Simulation summary

DFT-r2SCAN predicts that ZrSbO3F3 (R3) has a shear elastic modulus of 40 GPa and a tensile modulus of 83 GPa. r2SCAN+rVV10 predicts that trigonal TlAlAs2O6 (P-3) has a shear elastic modulus of 33 GPa and a tensile modulus of 80 GPa. DFT-r2SCAN gives tetragonal CaNi4Si2 (P42/mnm) a shear elastic modulus of 73.7 GPa and a tensile modulus of 190 GPa. DFT-r2SCAN predicts that W2Pt6In2P (P4/mmm) (no spin) has a shear elastic modulus of 59 GPa and a tensile modulus of 162 GPa. DFT-r2SCAN gives cubic Cs2ScTaTe6 (Fm-3m) a shear elastic modulus of 18 GPa and a tensile modulus of 47 GPa. DFT-r2SCAN gives trigonal Ta4Mo5 (P-3m1) a shear elastic modulus of 98 GPa and a tensile modulus of 259 GPa. DFT-r2SCAN predicts that ZrIrSi (Pnma) has a shear elastic modulus of 119.8 GPa and a tensile modulus of 303 GPa. r2SCAN+rVV10 predicts that tetragonal LuBi2O4Br (P4/mmm) has a shear elastic modulus of 47 GPa and a tensile modulus of 118 GPa. r2SCAN+rVV10 predicts that rhombohedral Tl4SnTe3 (R-3m) has a shear elastic modulus of 13 GPa and a tensile modulus of 33 GPa. DFT-r2SCAN predicts that rhombohedral LuSc2Pt4In (R3m) has a shear elastic modulus of 31 GPa and a tensile modulus of 86 GPa. r2SCAN+rVV10 predicts that epsilon-silver vanadium oxide (C2/m) has a shear elastic modulus of 37 GPa and a tensile modulus of 99 GPa. r2SCAN+rVV10 gives monoclinic Sc2GeF8 (Cc) a shear elastic modulus of 23 GPa and a tensile modulus of 55 GPa. DFT-r2SCAN predicts that Li2SrO2 (P-3m1) has a shear elastic modulus of 54 GPa and a tensile modulus of 133 GPa. DFT-r2SCAN gives tetragonal NaFeP (P4/nmm) (spin-paired calculation) a shear elastic modulus of 45 GPa and a tensile modulus of 108 GPa. DFT-r2SCAN gives monoclinic Li2Si2O5 (lithium disilicate) (C2/c) a shear elastic modulus of 53 GPa and a tensile modulus of 132 GPa. Experimentally, Li2Si2O5 (Ccc2) has a Young's modulus of 122 GPa (polycrystal, 295 K, ultrasonic resonance). Experimentally, Li2Si2O5 (amorphous) has a shear modulus of 30 GPa. DFT-r2SCAN predicts that cubic LaGdAu2 (Fm-3m) has a shear elastic modulus of 20 GPa and a tensile modulus of 55 GPa. DFT-r2SCAN gives calcite-type aluminum orthoborate (R-3c) a shear elastic modulus of 153 GPa and a tensile modulus of 375 GPa. r2SCAN+U predicts that FeTiSbO6 (P42nm) has a shear elastic modulus of 108.1 GPa and a tensile modulus of 278 GPa. DFT-r2SCAN gives hexagonal LaRhIn (P-62m) (spin-paired calculation) a shear elastic modulus of 25 GPa and a tensile modulus of 68 GPa. DFT-r2SCAN predicts that rhombohedral RbGdS2 (R-3m) has a shear elastic modulus of 28 GPa and a tensile modulus of 69 GPa. DFT-r2SCAN predicts that monoclinic Ge5As4 (C2/m) has a shear elastic modulus of 15 GPa and a tensile modulus of 38 GPa. r2SCAN+U predicts that cubic Cs2MnVF6 (Fm-3m) has a shear elastic modulus of 36 GPa and a tensile modulus of 93 GPa. DFT-r2SCAN gives LuMgSn (I4/mmm) a shear elastic modulus of 42 GPa and a tensile modulus of 104 GPa. r2SCAN+rVV10 gives tetragonal Fr2HgGeTe4 (I-42m) a shear elastic modulus of 8.5 GPa and a tensile modulus of 22.3 GPa. DFT-r2SCAN predicts that hexagonal CsLuS2 (P63/mmc) has a shear elastic modulus of 29 GPa and a tensile modulus of 73 GPa. DFT-r2SCAN predicts that trigonal Gd3Au2In (P-3m1) has a shear elastic modulus of 20 GPa and a tensile modulus of 54 GPa. r2SCAN+rVV10 predicts that tetragonal Cs2HgTe4 (I-42d) has a shear elastic modulus of 6 GPa and a tensile modulus of 16 GPa. DFT-r2SCAN gives tetragonal PtCu3Zn4 (I4/mmm) a shear elastic modulus of 46 GPa and a tensile modulus of 126 GPa. r2SCAN+rVV10 gives hexagonal KAuSb (P63/mmc) a shear elastic modulus of 15 GPa and a tensile modulus of 39 GPa. DFT-PBE gives ThCr2Si2-type PrCo2Si2 (I4/mmm) a shear elastic modulus of 85 GPa and a tensile modulus of 209 GPa. r2SCAN+rVV10 gives orthorhombic CaH2B2O5 (Pmn21) a shear elastic modulus of 62 GPa and a tensile modulus of 142 GPa. DFT-r2SCAN gives lepidocrocite (iron(III) oxide-hydroxide) (Cmcm) a shear elastic modulus of 69 GPa and a tensile modulus of 183 GPa.